DFT results

Formula & Symmetry & System & Theory & Remark & Electron effective mass m* [m₀] & experiment \\
\hline
SnPb$_{3}$Te$_{4}$ & P4/mmm, tetragonal & - & AM05 & - & 0.12 & - \\
Al$_{2}$InPAs$_{2}$ & I-4m2, tetragonal & under 2 GPa pressure & DFT-r2SCAN & - & 0.33 & - \\
TiSiO$_{4}$ & C2, monoclinic & - & RPBE & doubtful & 6.06 & - \\
tetragonal TiSrO$_{3}$ & - & uniaxial [001] strain of -1.5% & DFT-PBEsol & - & 0.56 & unstrained TiSrO3 (I4/mcm): electron mass = 1.5 m_e (single crystal, quantum oscillations) \\
Sn5GeSi4 & Imm2 & - & DFT (LDA) & doubtful: the gap is so narrow that the bands may be inverted & 0.12 & - \\
Sn3Se4S2 & - & sheet & DFT-PBEsol & doubtful & 0.33 & - \\
SnPbLa$_{2}$O$_{6}$ & R-3, rhombohedral & - & mBJ & - & 0.81 & - \\
TaScSr$_{2}$O$_{6}$ & Pmm2, orthorhombic & - & DFT-PBE & doubtful & 0.55 & - \\
otavite (CdCO3) & R-3c & - & DFT-PBE & - & 0.56 & - \\
GaAlAs2 & P3m1 & +3.6% biaxial strain in the (0001) plane, other dimensions held & DFT-PBE & - & 0.03 & - \\
h-BN & P6$_{3}$/mmc, hexagonal & ε$_{biax}$ = -1.2% in the (0001) plane & DFT-r2SCAN & - & 0.55 & - \\
ZnSiO3 & Pmn21 & - & DFT-PBE & - & 0.42 & - \\
HfSc$_{2}$SrO$_{6}$ & Pmc2$_{1}$, orthorhombic & - & DFT-PBEsol & - & 1.32 & - \\
zinc-blende AlSb & - & (001) in-plane biaxial strain of +3%, no out-of-plane cell relaxation & DFT-r2SCAN & doubtful: the result may have an error that comes from the set-up or the analysis & 0.32 & unstrained AlSb (zincblende, F-43m): electron mass = 0.39 m_e \\
MgSnO2 & P21/m & +1% uniaxial strain along [010], other dimensions held & DFT-PBEsol & - & 0.66 & - \\
Al$_{3}$P$_{2}$As & Imm2, orthorhombic & at the lattice parameters of Ga$_{3}$P$_{2}$As & DFT-PBE & doubtful & 0.32 & - \\
BiGaO$_{4}$ & P3$_{1}$21, trigonal & - & RPBE+D3 & - & 0.44 & - \\
WTiO$_{5}$ & I4mm, tetragonal & - & DFT-PBEsol & doubtful & 0.37 & - \\
Al$_{2}$LuScO$_{6}$ & I-42m, tetragonal & - & DFT-PBE & - & 1.33 & - \\
OsSb$_{2}$ & Pnnm, orthorhombic & uniaxial [100] strain of -1% & DFT-PBEsol & - & 0.71 & - \\
HfGeSi2O8 & P1 & - & DFT-PBEsol & - & 1.95 & - \\
ZnHgSTe & P-4m2, tetragonal & - & DFT-r2SCAN & doubtful: the gap is so narrow that the bands may be inverted & 0.05 & - \\
Zr$_{2}$SrBaO$_{6}$ & Amm2, orthorhombic & - & optB86b-vdW & - & 0.53 & - \\
SnTiBiLiO$_{6}$ & R3, rhombohedral & uniaxial [11-20] strain of +0.75% & DFT-PBEsol & - & 3.18 & - \\
NaCl-type CaTe & - & under 0.5 GPa pressure & DFT-PBE & - & 0.36 & - \\
SiGe & Cm, monoclinic & ε = +2.4% along [010], all other strain components zero & DFT (LDA) & - & 0.28 & - \\
sinoite (Si$_{2}$N$_{2}$O) & - & uniaxial [001] strain of +2% & MS2 & - & 0.45 & - \\
YGa$_{6}$InN$_{8}$ & P-42m, tetragonal & - & DFT-PBE & - & 0.14 & - \\
ScKF$_{4}$ & I-4m2, tetragonal & - & DFT (LDA) & - & 2.44 & - \\
ScGa2In3N6 & C2/m & +1% uniaxial strain along [001] & mBJ & - & 0.19 & - \\
defect chalcopyrite CdGa2Te4 & I-4 & - & rSCAN & - & 0.31 & - \\
TiZrPb$_{2}$O$_{6}$ & P4/mmm, tetragonal & - & DFT (LDA) & doubtful & 0.71 & - \\